First-principles data

[PBEsol] As1 Br1 V1, two-dimensional structure, cell parameters taken from TaAsBr: mean distance to the nearest neighbour = 2.513 Å, height between the outermost atoms = 3.143 Å, mean distance from the V site to its 6 nearest neighbours = 2.533 Å
[r²SCAN] Hf1 N1 Ti1 (space group Cmmm): volume = 13.8 Å³/atom
[PBE] Ba1 Mn1 Zn2 (space group P4/mmm), non-spin-polarized: volume = 19.9 Å³/atom
[r²SCAN] As1 Ca1 I1 Sr1 (space group Pmm2), under biaxial strain of +0.5% in the (001) plane: computed band gap = 1.04 eV
[PET-OMat-S (machine-learned potential)] Co3 Cu3 V2 (space group C2/m), uniaxially strained by -4.5% along [001]: volume = 11.4 Å³/atom
[r²SCAN] Ge1 Si2 (space group Imm2): volume = 20.9 Å³/atom
[revTPSS] Mo4 S1 Se3 Te4 (space group Pm): computed band gap = 0.39 eV
[WC] O6 Sn1 Sr2 Ta1 (space group P4/mmm), under 5 GPa: computed band gap = 0.00 eV
[PBE] Al1 Lu1 O6 Sc2 (space group R3), cell parameters taken from Ga2LuAlO6: hole mass (harmonic mean over directions) = 1.956 m_e
[PBE0] Mg6 S1 Se5 (space group R3): computed band gap = 4.44 eV
[PBE+D3(BJ)] TaTi3Se8 (space group P-3m1): energy of formation = -1.04 eV/atom
[PET-OMAD-S (machine-learned potential)] S6 Sb2 W1 (space group Aea2) (remark: without LO-TO splitting): top optical phonon = 501 cm-1
[RPBE] Cu1 Ni2 Zn3 (space group P4/mmm), under biaxial strain of -2% in the (110) plane: volume = 12.5 Å³/atom
[r2SCAN+rVV10] RuCo3GeSi3 (space group R3): net moment = 0.15 μB/atom
[WC] TaW3CN3 (space group P3m1) (remark: doubtful: it includes the strain energy of another functional's geometry): energy of formation = -0.48 eV/atom
[PW91] Li2MnV3O8 (space group R3m): net moment = 0.57 μB/atom
[revPBE+D3(BJ)] B1 Sb1 (space group F-43m): mean electron mass = 0.30 m_e
[GFN1-xTB (tight binding)] In2Ga3AlN6 (space group Cm): elastic Debye temperature = 382.6 K
[MS2] Ge3N4 (space group I-43d): computed band gap = 2.01 eV
[r²SCAN] Al1 N2 Sc1 (space group P3m1) (remark: doubtful): hole mass (harmonic mean over directions) = 4.308 m_e
[PET-OMat-S (machine-learned potential)] monoclinic In2Ge2O7, (001) biaxial strain, ε∥ = +3%, ε⊥ = 0: energy relative to the unstrained cell = 20.34 meV/atom, mean in-plane stress, positive in tension = 7.523 GPa
[PBEsol] Ge1 N8 Si5 (space group R-3m) (remark: doubtful): hole mass (harmonic mean over directions) = 1.034 m_e
[WC] calcite-type ScBO3 (space group R-3c): volume = 9.9 Å³/atom; vs experiment: volume 9.93 Å³/atom (diffraction)
[revPBE] Ca1 La1 O6 Ru2 (space group Fm-3m): net moment = 0.33 μB/atom
[PBE] simple cubic Ge (space group Pm-3m): density of states within about 0.4 eV of the Fermi level = 0.480 states/eV per atom
[PBEsol] La5N4Sb (space group C2/m), -0.5% biaxial strain in the (010) plane: longest distance from N to its first shell of neighbours = 2.708 Å, strain normal to the (010) plane = 0.402 %
[PBE+D3(BJ)] LiSbO2 (space group P3m1), at 1 GPa: volume = 14.5 Å³/atom
[PBE] C5 Hf3 Nb3 (space group Cm), under biaxial strain of -1% in the (100) plane: density of states within about 0.4 eV of the Fermi level = 0.289 states/eV per atom, energy relative to the unstrained cell = 3.638 meV/atom, mean in-plane stress, positive in tension = -4.579 GPa
[PBE] cubic Ag2O: bulk modulus = 69 GPa
[PBEsol] Ga5 In1 N6 (space group C2/m): volume = 10.0 Å³/atom
[PBEsol] LiNbO3-type TiFeO3, under biaxial strain of +1.5% in the (0001) plane: net moment = 0.80 μB/atom
[PW91] Au1 Cu1 Ga2 O4 (space group P-6m2) (remark: doubtful: it includes the strain energy of another functional's geometry): energy of formation = -1.29 eV/atom